Within r²SCAN, manganese chloride (space group C2/m, monoclinic) ([010]–[100] shear strain: +4.5%) is found to have a calculated electronic band gap of 2.94 eV.
zinc germanium nitride (space group R3m, rhombohedral) ([11-20]–[1-100] shear strain: +2.25%) was studied in revPBE+D3(BJ), where its lowest ω_opt(Γ) (< 0 if imaginary) equals 116.9 cm^-1.
Within PBE, CuMnSb (space group I-4m2) is found to have an a of 4.319 Å, a length of lattice vector c of 6.054 Å, a theoretical density of 7.065 g/cm^3, a mean NN distance of 2.637 Å, a smallest first-neighbour distance of copper of 2.637 Å and a longest Cu bond length in the first coordination shell of 2.637 Å.
Within PW91, V3AlO6 (space group R3, rhombohedral) is found to have a net magnetic moment μ of 0.20 μ_B/atom.
silver chromite (space group C2/m, monoclinic) (under biaxial strain of -2% in the (100) plane) was studied in PBEsol, where its me* equals 0.76 m₀.
Fe2Co3Pt3 (space group P4mm, tetragonal) was studied in EAM (force field) (remark: without LO-TO splitting), where its ω_max(Γ) equals 284 cm^-1.
PdFe (space group Pm-3m) was studied in WC (remark: not the ground state), where its DOS near EF (about ±0.2 eV) equals 1.450 states/eV per atom, its mean magnitude of the group velocity on the Fermi surface equals 2.829 10⁵ m/s, its near-EF spin polarization equals -82.83 % and its maximum local spin moment equals 2.988 μ_B. Experiment gives PdFe (CuAuI type, P4/mmm) an ordered moment of 2.85 μB (for Fe).
GeBi4Te7 (space group P-3m1, trigonal) (pressurized to 1 GPa) was studied in r²SCAN, where its directional harmonic mean hole mass ⟨1/mh*⟩⁻¹ equals 0.061 m₀.
Within r²SCAN+SOC, a 2D form of WSSe (remark: doubtful) is found to have an ionisation energy of 5.05 eV.
In3Ga2AlN6 (space group P3m1) was studied in PBE, where its V/N equals 13.9 A^3/atom.
Within GFN1-xTB (tight binding), beta-gallium(III) oxide (space group C2/m, monoclinic) (+3% [010] uniaxial strain) is found to have a V/N of 11.3 A^3/atom. In experiments on unstrained Ga2O3 (C2/m), the volume is 10.44 Å³/atom (273 K, diffraction).
Within PBE0@PBE, MgCdZn2S4 (space group P3m1) is found to have a calculated electronic band gap of 3.48 eV.
ThPtPb (space group P-62m) (on the lattice of ThCoPb) was studied in AM05, where its DOS near EF (about ±0.2 eV) equals 0.903 states/eV per atom.
Within rev-vdW-DF2, WMoO6 (space group Pmn21, orthorhombic) is found to have a calculated minimum direct band gap of 2.172 eV.
Within SevenNet-l3i5 (machine-learned potential), CuInO3 (space group R3m) (-2.4% uniaxial strain along [0001], other dimensions held) is found to have a strain energy of 5.534 meV per atom and a uniaxial normal stress (compression negative) of -6.527 GPa.
CsRb2Co2F9 (space group P63/mmc, hexagonal) was studied in r²SCAN, where its calculated gap between occupied and unoccupied bands at the sampled k-points (may overestimate the band gap, reported as 0 below 0.1 eV) equals 0.82 eV.
cubic perovskite SrCoO3 (space group Pm-3m) was studied in PBEsol, where its a equals 3.774 Å, its theoretical density equals 6.008 g/cm^3 and its mean NN distance equals 2.044 Å. When it is measured, a = 3.836 Å (cubic perovskite, polycrystal, high-pressure synthesis) and the density is 5.605 g/cm³ (perovskite, from unit-cell volume).
Ba2TiSnO6 (space group Fm-3m) (at 2 GPa) was studied in rSCAN, where its calculated minimum direct band gap equals 3.500 eV.
rock-salt CsF (space group Fm-3m) (at 4 GPa) was studied in r²SCAN, where its calculated electronic band gap equals 6.01 eV. As measured, CsF (rocksalt, Fm-3m) at ambient pressure has a band gap of 9.9 eV.
Within PBEsol, Tl2OsCl3Br3 (space group Fmm2) (+1.2% biaxial strain in the (001) plane) is found to have a V/N of 26.9 A^3/atom.
Within LDA, O3-sodium chromite (remark: not the ground state) is found to have a maximum local spin moment of 3.002 μ_B.
BaH2 (space group P63/mmc) was studied in PBEsol, where its lowest ω_opt(Γ) (< 0 if imaginary) equals 80.24 cm^-1 and its direction-averaged optical dielectric constant equals 5.489.
Cu3In2GaO6 (space group C2/m, monoclinic) was studied in MACE-MPA-0 (machine-learned potential) (remark: without LO-TO splitting), where its ω_max(Γ) equals 644 cm^-1.
Within HSE06, gamma-magnesium orthogermanate is found to have a calculated minimum direct band gap of 5.146 eV. Measurements on Mg2GeO4 (spinel, Fd-3m) find an optical gap of 5.1 eV (film, spectroscopic ellipsometry).
triiron boride (space group Cmcm, orthorhombic) was studied in PBEsol, where its near-EF spin polarization equals -3.04 % and its maximum local spin moment equals 2.149 μ_B.
Within PBE, a 2D form of platinum(IV) sulfide is found to have an ionisation energy of 6.36 eV.
Ga6AlP4As3 (space group R3m) was studied in GFN1-xTB (tight binding), where its V/N equals 22.9 A^3/atom.
zinc-blende tin carbide (space group F-43m, cubic) (pressurized to 4 GPa) was studied in PET-OMat-S (machine-learned potential), where its V/N equals 15.9 A^3/atom.
TiTa7Al2C6 (space group P3m1) (-1% biaxial strain in the (0001) plane) was studied in r²SCAN+rVV10, where its DOS near EF (about ±0.4 eV) equals 0.243 states/eV per atom.
LaAl6 (space group Pm-3m, cubic) was studied in PBEsol (remark: doubtful: the cell is unstable against strain in DFT), where its c11 equals 92.34 GPa, its c12 equals 13.02 GPa and its c44 equals -21.17 GPa.
Within MACE-MPA-0 (machine-learned potential), Fe2PtPd (space group P4/mmm) is found to have an incompressibility of 180 GPa.
BAlSb2 (space group R3m) (-0.5% biaxial strain in the (0001) plane) was studied in vdW-DF-C09, where its DOS near EF (about ±0.2 eV) equals 0.046 states/eV per atom, its strain energy equals 0.544 meV per atom and its average in-plane stress (σxx + σyy)/2 (tensile > 0) equals -0.710 GPa.